r2SCAN meta-GGA run on Hf₃VMn₈ [P3m1] finished: mean atomic volume = 15.4 Å^3/atom
r2SCAN meta-GGA run on K₅Sc₃F₁₄ [P4/mnc], (001) surface finished: γ_surf = 0.41 J m⁻²
PBEsol+DMFT at 600 K with a fixed double counting, paramagnetic run on Y₂Ni₂Ga₇Ge [Amm2], double counting: fixed, bands: pbesol, kelvin: 600 finished: PM-state E_gap (DMFT) = 0.0 eV, m*/m_band (DMFT) = 1.05, Sommerfeld parameter γ per f.u. in dynamical mean-field theory (DMFT) = 8.3 mJ/(mol K²), maximum persistent local magnetic moment along one axis in the paramagnetic state (DMFT) = 0.02 Bohr magnetons, largest instantaneous local magnetic moment along one axis from DMFT = 0.99 Bohr magnetons
spin-polarised G0W0 from HSE06 (with PBEsol+U's spin-orbit coupling added) run on Fe9O10 [P-1] finished: conduction band edge spin splitting (HSE06+G0W0 with SOC) = 0.91 eV, fundamental gap from one-shot GW on top of HSE06 including spin–orbit effects = 1.61 eV, HSE06+G0W0+SOC energy of the lowest empty d level relative to the conduction band minimum = 0.00 eV
derived from G0W0 from HSE06 run on HgGa₂Se₃ [Pmma], start: HSE06 finished: G0W0 correction to the HSE06 band gap = 0.32 eV
r2SCAN meta-GGA run on CeSb [Fm-3m] finished: ΔH_f = -1.41 eV atom⁻¹; vs measured: formation enthalpy -252 kJ/mol (calorimetry)
r2SCAN meta-GGA run on TiTa2Fe8Al [P3m1], (10-13) surface finished: γ_surf = 2.59 J m⁻²
r2SCAN meta-GGA run on ScTi₉N₉ [P-1] finished: mean atomic volume = 10.1 Å^3/atom
r2SCAN meta-GGA run on ordered Mg₀.₈Hg₀.₂S [I4/m] finished: incompressibility = 79 GPa
r2SCAN+DMFT at 600 K, paramagnetic run on YMoO₃ [Pnma] finished: maximum persistent local magnetic moment along one axis in the paramagnetic state (DMFT) = 2.67 Bohr magnetons
r2SCAN+U run on Ba4Mo3O10 [I4/mmm] finished: ΔH_f = -2.68 eV atom⁻¹
r2SCAN meta-GGA run on spinel MgV₂O₄ [Fd-3m] finished: ΔH_f = -2.76 eV atom⁻¹
r2SCAN meta-GGA run on BaCuP [P63/mmc] finished: total magnetic moment per atom = 0.00 μ_B/atom
r2SCAN+rVV10 run on HgCd₂Te₃ [Cc] finished: shear modulus G = 13 GPa, elastic modulus = 37 GPa
r2SCAN+U run on Ba₂MnB₆O₁₂ [R-3] (remark: the magnetic order is undecided) finished: largest local moment = 4.33 Bohr magnetons, saturation magnetization = 0.24 T, energy change from FM to the most stable non-FM ordering = 0.0 meV per magnetic atom
r2SCAN+rVV10 run on BiPd₂Te₃ [P-3m1], (10-12) surface finished: γ_surf = 0.56 J m⁻²
r2SCAN+U+rVV10 run on VMoO₅ [P4/n] finished: D_calc = 4.25 g/cm3, signed distance to the hull of all other phases (positive above) = 21 meV atom⁻¹
r2SCAN meta-GGA run on VFeP [Pnma] finished: D_calc = 6.77 g/cm3, signed distance to the hull of all other phases (positive above) = -75 meV atom⁻¹, crystal binding energy relative to isolated atoms = 4.95 eV atom⁻¹, density of states at the Fermi level = 0.24 per eV per atom
r2SCAN meta-GGA run on Cu₂ZnSiSe₂S₂ [C2] finished: calculated E_gap = 1.24 eV
r2SCAN+rVV10 run on TeSe [P1] finished: mean atomic volume = 30.2 Å^3/atom
r2SCAN meta-GGA run on Au3PSe4 [Pmn21] finished: ΔH_f = 0.02 eV atom⁻¹
r2SCAN meta-GGA run on Ba₃SrSb₂O₉ [P-1], (001) surface finished: ionization potential = 3.74 eV
r2SCAN meta-GGA run on Fe₅GeB₂ [I4/mcm], (112) surface finished: γ_surf = 2.07 J m⁻²
r2SCAN meta-GGA run on Mg₂Ni₂H₅ [P4/mmm] finished: shear modulus G = 38 GPa, elastic modulus = 102 GPa
r2SCANh run on RhSbAs [P2₁/c] finished: calculated E_g^dir = 0.87 eV, D_calc = 8.52 g/cm3, signed distance to the hull of all other phases (positive above) = -24 meV atom⁻¹; vs measured: band gap 0.4 eV (ceramic, 300 to 500 K, approximate thermal gap, sintered sample, resistivity vs temperature), density 8.55 g/cm³ (arsenopyrite, 298 K)
r2SCAN meta-GGA run on scheelite-type BaMoO₄ [I4₁/a] finished: incompressibility = 63 GPa; vs measured: bulk modulus 56 GPa (scheelite, high-pressure synchrotron powder X-ray diffraction)
r2SCAN meta-GGA run on Fe₂MoAl [Fm-3m] (remark: not an altermagnet) finished: degree of spin polarisation of a current flowing in the best direction = 0.00 %, maximal altermagnetic spin-splitting energy = 0.00 eV, average altermagnetic spin splitting = 0.000 eV
r2SCAN meta-GGA run on Zr₅Sn₄ [P6₃/mcm], (10-11) surface finished: γ_surf = 1.51 J m⁻²
r2SCAN+U run on CrGeSbO6 [P-421m] finished: largest local moment = 2.39 Bohr magnetons, saturation magnetization = 0.00 T, energy change from FM to the most stable non-FM ordering = -8 meV per magnetic atom
r2SCAN meta-GGA run on Cu₂GaBO₄ [I-4] finished: ΔH_f = -1.49 eV atom⁻¹
r2SCAN+rVV10 run on AgCdInS3 [Cc], (100) surface (remark: may be polar) finished: γ_surf = 0.59 J m⁻²
r2SCAN meta-GGA run on TiPdGe [Pnma] finished: mean atomic volume = 15.5 Å^3/atom; vs measured: TiPdGe (P-62m): volume 15.52 Å³/atom (293 K, diffraction)